DFT results

At the WC level, magnesia shows a hole mass (harmonic mean over directions) of 0.849 m_e.
At the MACE-MPA-0 (machine-learned potential) level, Fe₄Pt (I4/mmm) (remark: without LO-TO splitting) shows a top optical phonon of 248 cm⁻¹.
At the PBEsol level, Mg₄CdZnO₆ (P2/m) (remark: without LO-TO splitting) shows a top optical phonon of 608 cm⁻¹.
At the PBE level, BaPbTi₂O₆ (Pmm2) (remark: without LO-TO splitting) shows a top optical phonon of 713 cm⁻¹.
At the SevenNet-l3i5 (machine-learned potential) level, tantalum(V) oxide (Pbam) ((001)-plane biaxial strain: -3%) shows a volume of 17 Å³ per atom. As measured, unstrained Ta2O5 (Pmmm) has a volume of 12.73 Å³/atom (diffraction).
At the PBEsol level, Pt₆ZnSn (P4/mmm) (+1.2% uniaxial deformation along [001]) shows a computed band gap of 0.0 eV.
According to PET-OMat-S (machine-learned potential), Sn4CdS3Te2 (R3m) has a volume of 27 Å³ per atom.
At the SevenNet-0 (machine-learned potential) level, Sc2InN3 (C2/m) (-0.8% biaxial strain in the (001) plane) shows an energy relative to the unstrained cell of 1.598 meV/atom and a mean in-plane stress, positive in tension of -2.735 GPa.
At the HSE06 level, ordered Hf₀.₅Zr₀.₅S₂ (P-3m1) (with the lattice vectors of HfTiS₄) shows a computed band gap of 1.0 eV.
At the HSE06 level, tetragonal perovskite barium titanium oxide ((110)-plane biaxial strain: -2.4%) shows a computed smallest direct gap of 3.579 eV. Measurements on unstrained BaTiO3 (tetragonal, P4mm) find a smallest direct gap of 3.13 eV (single crystal, 298 K, from k^2 extrapolation, optical absorption edge).
According to r2SCAN, delafossite CuInO2 (R-3m) (-3% uniaxial strain along [0001], other dimensions held) has an energy relative to the unstrained cell of 14.55 meV/atom and a uniaxial stress, positive in tension of -11.22 GPa.
According to PBEsol, HfMoCN (P3m1) (-3% biaxial strain in the (0001) plane) has a lattice constant a of 2.883 Å, a lattice constant c of 5.800 Å, a density of 11.95 g/cm³, a mean distance to the nearest neighbour of 2.167 Å, a shortest distance from Mo to its first shell of neighbours of 2.125 Å and a longest distance from Mo to its first shell of neighbours of 2.146 Å.
At the r2SCAN+rVV10 level, ordered Cd₀.₅Zn₀.₅O (Pmc2₁) (remark: doubtful: it includes the strain energy of another functional's geometry) shows an energy of formation of -1.4 eV per atom.
At the r2SCAN level, YAl₅N₆ (P-3m1) shows a volume of 9 Å³ per atom.
At the PBE level, HfZrNbN₃ (Imm2) (ε_biax = +1.6% in the (001) plane, all other strains zero) shows a density of states within about 0.2 eV of the Fermi level of 0.349 states/eV per atom, an energy relative to the unstrained cell of 10.79 meV/atom and a mean in-plane stress, positive in tension of 9.577 GPa.
At the LDA level, a nanosheet of WSeTe (+4.8% equibiaxial in-plane strain) shows a computed band gap of 0.8 eV.